Computed values

1. Ba$_4$CaSe$_5$ (I4/mmm): DFT (r2SCAN) atomic volume 34.9 Å3/atom
2. Ag$_5$W (R32): HISS atomic volume 17.1 Å3/atom
3. Ti8CN (Fm-3m): DFT (r2SCAN) atomic volume 14.7 Å3/atom
4. ClCsHORb (P1), (001) in-plane biaxial strain of -0.75%: DFT (r2SCAN) atomic volume 27.1 Å3/atom
5. IrTi (Cmmm), (001) in-plane biaxial strain of -1.5%: DFT (PBEsol) atomic volume 14.3 Å3/atom; vs expt.: unstrained IrTi (P4/mmm): volume 15.21 Å³/atom (diffraction)
6. Hf2W3Pt (R-3m): hybrid DFT (HSE06) atomic volume 17.8 Å3/atom
7. HSbSe (P-1): rVV10 atomic volume 23.2 Å3/atom
8. BAl4SbAs4 (Imm2), at 6 GPa: PET-OMAD-S (machine-learned potential) atomic volume 20.3 Å3/atom